Calculated properties

Formula; Space group; System; Theory; Remark; Result; expt.
GdIr2B2; Fddd; -; r2SCAN; -; "density 12.74 g/cm³; energy above competing phases -36 meV/atom; cohesive energy 6.95 eV/atom; states at Fermi level 0.44 per eV per atom"; -
KHo2CuSe4; Cmcm; -; r2SCAN+rVV10; 4f moments left out; net magnetic moment 0.00 μB/atom; -
Ba3La4O9; Cc; -; HSE06; -; net magnetic moment 0.00 μB/atom; -
Sr2CdAs2; Cmc2_1; -; r2SCAN; -; formation energy -1.15 eV/atom; -
Ca3Al2O6; I4/mmm; -; HSE06; -; calculated band gap 4.25 eV; -
Dy3Co3Zn; Cmcm; (021)-oriented surface; r2SCAN; on (021), next to Co and Dy; energy of NH3's fragments side by side in r2SCAN -1.94 eV; -
anilite (Cu7S4); -; -; HSE06; -; calculated band gap 0.00 eV; Cu1.75S (alloy, orthorhombic anilite, Pnma): optical gap 2.02 eV (direct-gap extrapolation, thermally evaporated film, Tauc plot)
Cu2AgSn; P6_3/mmc; (10-13)-oriented surface; r2SCAN; -; work function 4.60 eV; -
V5GeSi2; I4/mcm; (101)-oriented surface; PBEsol; -; surface energy 2.80 J/m2; -
BaPtSb; P-6m2; -; r2SCAN; -; "shear modulus 24 GPa; Young's modulus 65 GPa"; -
LaAuGe; P6_3mc; -; r2SCAN+rVV10; -; volume 23.6 Å³/atom; volume 23.45 Å³/atom (diffraction)
hexagonal MnPtGa; P6_3/mmc; -; r2SCAN; -; bulk modulus 150 GPa; -
ordered Cd0.8Zn0.2Se; R3m; -; r2SCAN; -; "density 5.48 g/cm³; energy above competing phases 18 meV/atom; cohesive energy 2.60 eV/atom"; -
DyPd5Ge; P4/mmm; -; RPBE; −0.72 eV on another face; adsorption energy of H by RPBE -0.27 eV; -
Bi2GeO5; Cmc21; (310) surface; r2SCAN+rVV10; -; ionization energy 6.41 eV; -
ordered Mg0.5Zn0.5Se; R3m; -; HSE06; -; calculated band gap 2.68 eV; -
ZrPtGe2; P4/nmm; -; r2SCAN; -; "shear modulus 75 GPa; Young's modulus 190 GPa"; -
FeCo3Ni3; P63/m; (21-30) surface; r2SCAN; -; work function 4.71 eV; -
Ag2SnTe3; Cc; -; r2SCAN+rVV10; -; bulk modulus 43 GPa; -
LaRh2Sb2; P4/nmm; -; r2SCAN; the magnetic order is undecided; net magnetic moment 0.00 μB/atom; -
Ba2HfO4; I4/mmm; -; r2SCAN+U, at the ground state's structure; -; estimated depth of Ce³⁺'s 5d level below the conduction band -0.02 eV; -
Ba4VN4; P-1; -; r2SCAN+rVV10; -; "shear modulus 18 GPa; Young's modulus 46 GPa"; -
Al; Fm-3m; -; r2SCAN; -; "mean surface energy of the equilibrium shape 0.995 J/m²; flatness of the equilibrium shape 1; elongation of the equilibrium shape 1; sphericity of the equilibrium shape 0.94; formation energy of a 5 nm particle 0.128 eV per atom"; mean surface energy 1.085 J/m² (fcc, polycrystal)
TiBi2; I4/mcm; -; r2SCAN; -; volume 24.4 Å³/atom; -
TiVO3; R3c; (11-20)-oriented surface; r2SCAN; -; "adsorption energy of H by r2SCAN -0.70 eV; adsorption energy of N by r2SCAN -0.69 eV; adsorption energy of H less that of N by r2SCAN -0.006 eV"; -
YSb3S6; P2_1/m; -; an optimally tuned hybrid (PBE-based); -; "tuned share of exact exchange at short range 20.4 %; spread of the Wannier function that it's tuned on 2.77 Å²"; -
TiNb2C; Cmmm; -; r2SCAN+rVV10; -; volume 15.0 Å³/atom; -
SrCu2O2; I4_1/amd; (100)-oriented surface; r2SCAN+rVV10; -; surface energy 0.89 J/m2; -
SrAu10Zn2; Fmmm; (012)-oriented surface; r2SCAN; -; surface energy 0.89 J/m2; -
Fe2P-type Pd2Si; -; (10-10)-oriented surface; r2SCAN; -; surface energy 1.54 J/m2; -
Mg2HgTe3; Cc; -; r2SCAN; no self-trapped carrier was found; hole self-trapping energy 0.00 eV; -
Ba4In6O13; Iba2; (100) surface; HSE06, as a correction to r2SCAN+rVV10; -; "ionisation energy by HSE06 5.95 eV; electron affinity by HSE06 at the most stable face 4.32 eV"; -